Simulation summary

We ran PBEsol on rock salt TiN [Fm-3m] and found that its volume per atom is 9 A^3/atom. When it is measured, the volume is 9.49 Å³/atom (diffraction).
When Mg2LaTaO6 [P4/mmm] is calculated with SevenNet-l3i5 (machine-learned potential), the volume per atom is 15 A^3/atom.
We ran PBEsol on SiGe [R-3m] and found that its volume per atom is 21 A^3/atom.
We ran r2SCAN on Cu2InGaO4 [P-3m1] and found that its volume per atom is 12 A^3/atom.
We ran PBEsol on CdGa2GeN4 [I-4] (-0.75% biaxial strain in the (001) plane) and found that its volume per atom is 12 A^3/atom.
We ran PBE on NaCl-type BaSe and found that its volume per atom is 37 A^3/atom. Experiment gives it a volume of 35.94 Å³/atom (diffraction).
We ran SevenNet-l3i5 (machine-learned potential) on Rb3As5O9 [P31m] and found that its volume per atom is 22 A^3/atom.
We ran r²SCAN+D4 on cubic LaAlO3 [Pm-3m] (+0.8% biaxial strain in the (001) plane) and found that its volume per atom is 11 A^3/atom. As measured, unstrained LaAlO3 (Pm-3m) has a volume of 11.08 Å³/atom (diffraction).
We ran PET-OMat-S (machine-learned potential) on LaAu [Cmcm] (+0.5% biaxial strain in the (001) plane) and found that its volume per atom is 28 A^3/atom.
When Ba2BiTaO6 [R-3] is calculated with PBE, the volume per atom is 16 A^3/atom.
When Sn2Ge5Si [Fmm2] is calculated with SevenNet-l3i5+D3(BJ) (machine-learned potential), the volume per atom is 25 A^3/atom.
When CdZnSn4O10 [Amm2] (-1% (010) biaxial strain) is calculated with LDA, the volume per atom is 13 A^3/atom.
When BeBr2 [Ibam] is calculated with PET-OMat-S+D3(BJ) (machine-learned potential), the volume per atom is 26 A^3/atom. In experiments on it, the volume is 26.77 Å³/atom (diffraction).
We ran PBEsol on Tl2BrI [P4/mmm] and found that its volume per atom is 38 A^3/atom.
When ZrSc5N6 [C2/m] is calculated with PET-OMat-S (machine-learned potential), the volume per atom is 12 A^3/atom.
When SnO [Pmn2_1] (uniaxial strain ε = -1% along [001]) is calculated with PBE+D3(BJ), the volume per atom is 18 A^3/atom. Experimentally, unstrained SnO (P4/nmm) has a volume of 17.46 Å³/atom (diffraction).
When TaNbO5 [Pmc21] (+1.5% uniaxial strain along [010]) is calculated with PET-OMAD-S (machine-learned potential), the volume per atom is 18 A^3/atom.
We ran WC on bcc Ag and found that its volume per atom is 17 A^3/atom. Experimentally, Ag (Fm-3m) has a volume of 17.05 Å³/atom (293 K, diffraction).
We ran LDA on InAlPAs [P3m1] and found that its volume per atom is 24 A^3/atom.
We ran PBE+D3(BJ) on SrCa3Zn2N4 [Amm2] and found that its volume per atom is 17 A^3/atom.
We ran GFN1-xTB (tight binding) on AlB5N4P2 [Cm] and found that its volume per atom is 11 A^3/atom.
When Ba2SrTi3O9 [Cmmm] is calculated with PET-MAD-S 1.6 (machine-learned potential), the volume per atom is 12 A^3/atom.
We ran MACE-MPA-0 (machine-learned potential) on SnSi4C [Cm] (-1.5% (010) biaxial strain) and found that its volume per atom is 19 A^3/atom.
We ran PBE on Fe2GaO4 [Imma] and found that its volume per atom is 11 A^3/atom.
When CsNaPb2Br6 [P4/mmm] is calculated with PBEsol+D3(BJ), the volume per atom is 39 A^3/atom.
When TaWCB [P-6m2] is calculated with PBE, the volume per atom is 13 A^3/atom.
We ran PBEsol on Hf2ZrSnS8 [I-42m] and found that its volume per atom is 20 A^3/atom.
We ran PBE+U on Eu2FeO3 [C2/c] and found that its volume per atom is 16 A^3/atom.
We ran LDA on rock salt NaF and found that its volume per atom is 11 A^3/atom. Measurements on it find a volume of 12.49 Å³/atom (341 K, diffraction).
When MoSeTe [P6_3mc] (+0.5% (0001) biaxial strain) is calculated with PBE+D2, the volume per atom is 23 A^3/atom.
We ran MACE-MPA-0 (machine-learned potential) on Li2CuNbO4 [P-6m2] and found that its volume per atom is 12 A^3/atom.
We ran PET-OMat-S (machine-learned potential) on TiGeSi [Fdd2] (+1.6% (001) biaxial strain) and found that its volume per atom is 16 A^3/atom.